Computed values

| formula | space group | case | theory | remark | result | expt. |
|---|---|---|---|---|---|---|
| (001) In1 S2 Se2 Ta1 surface | P2<sub>1</sub>/c, no. 14 | 9.5 Å thick | DFT-PBEsol | - | ionization potential (IP) 4.75 eV | - |
| Ag1 F6 Si1 | P-1, no. 2 | 2D slab, 2-layer slab | vdW-DF-cx | - | theoretical VBM–CBM gap 0.00 eV | - |
| (010) ordered Hf<sub>0.5</sub>Ti<sub>0.5</sub>O<sub>2</sub> surface | P2<sub>1</sub>/m, no. 11 | 5.8 Å thick | DFT-HSE06 | - | theoretical VBM–CBM gap 5.86 eV | Hf0.5Ti0.5O2 (orthorhombic, Pbcn): optical gap 3.42 eV (film, annealed, indirect allowed transition, XPS Hf:Ti 0.38:0.62, optical absorption) |
| Al1 Ga1 In1 O6 Sc1 | Cm, no. 8 | - | MACE-MPA-0 (machine-learned potential) | doubtful: the cell and its end members may not have kept one structure | enthalpy of mixing ΔH<sub>mix</sub> from the Cm end members InGaAl<sub>2</sub>O<sub>6</sub> and InGaSc<sub>2</sub>O<sub>6</sub> 66.70 meV/atom | - |
| wurtzite GaAs | - | - | PET-MAD-S 1.6 (machine-learned potential) | - | shear modulus (VRH average) 40.30 GPa; isotropic Young's modulus in the Voigt–Reuss–Hill (VRH) scheme 99.80 GPa; C11 122.6 GPa; C12 41.02 GPa; C13 25.58 GPa; C33 142.4 GPa | GaAs (F-43m): shear modulus 46.6 GPa, Young's modulus 117 GPa |
| Bi3 Sb1 Te6 | Cm, no. 8 | - | r2SCAN+D4 | - | m<sub>e</sub>* 0.10 m₀ | - |
| La1 Nb1 O3 Pb2 S3 | Pmm2, no. 25 | - | MACE-MPA-0 (machine-learned potential) | doubtful: the cell and its end members may not have kept one structure | enthalpy of mixing ΔH<sub>mix</sub> from the Pmm2 end members Pb<sub>2</sub>LaNbO<sub>6</sub> and Pb<sub>2</sub>LaNbS<sub>6</sub> -21.57 meV/atom | - |
| Be3 Mg1 O4 | P3m1, no. 156 | - | DFT-PBE | doubtful | direction-averaged hole mass m<sub>h</sub> (harmonic mean) 1.708 m₀ | - |